DFT results

At the OFR2 level, Hf₂CS [R3m] (remark: doubtful: it includes the strain energy of another functional's geometry) shows a ΔEf of -1.49 eV atom⁻¹.
At the WC level, FeCoNiPt [Pmmm] shows a magnetic moment per atom of 1.38 Bohr magnetons per atom. Measurements on FeCoNiPt (alloy, Fm-3m) find a saturation moment per atom of 1.452 μB (50 K, isothermal magnetization).
According to DFT-PBEsol, Cd₃Zn₄O₇ [R3m] has an average volume per atom of 13.5 Å^3/atom.
At the DFT (r2SCAN) level, TiNiAl₂ [P4/mmm] shows an elastic Debye temperature θD of 579.5 K.
At the DD-RSH-CAM level, Y₂TeSeF₂ [C2/m] (+1% biaxial strain parallel to (010)) shows a calculated electronic band gap of 1.87 eV.
According to DFT (LDA), ZrV₂S₃Se₃ [P3m1] has a magnetic moment per atom of 0.23 Bohr magnetons per atom.
According to DFT (r2SCAN), Ba₂SrSO₆ [Fm3̄m] has an average volume per atom of 13.7 Å^3/atom.
According to vdW-DF-C09, zinc-blende MgSe (-0.8% biaxial strain parallel to (001)) has an average volume per atom of 26.5 Å^3/atom.
At the HSE12s level, Ag₂Zn [I4/mmm] (remark: without LO-TO splitting) shows a top zone-centre optical mode of 154 1/cm.
According to DFT (r2SCAN), CsHF [C2/m] has an average volume per atom of 23.6 Å^3/atom.
According to DFT (r2SCAN), HgSc₄As₄Se [R3m] has a CBM effective mass of 3.15 mₑ.
According to BEEF-vdW, ZrIrCoAl [F4̄3m] (+2.4% biaxial strain parallel to (001)) has a calculated electronic band gap of 0.00 eV.
According to DFT-PBEsol, LaAgGaIn [F4̄3m] has a ΔEf of -0.42 eV atom⁻¹.
According to OFR2, NbSe [P6̄m2] (with the lattice vectors of NbS) has an electronic DOS in a window of about ±0.2 eV centered on the Fermi energy of 0.541 states/eV per atom and an average Fermi velocity of 5.814 10⁵ m/s.
According to PET-OMAD-S (machine-learned potential), Ca₂AgAu [Amm2] has a B0 of 43 GPa.
According to DFT (r2SCAN), SrLaIr [Cmcm] has a ΔEf of -0.47 eV atom⁻¹.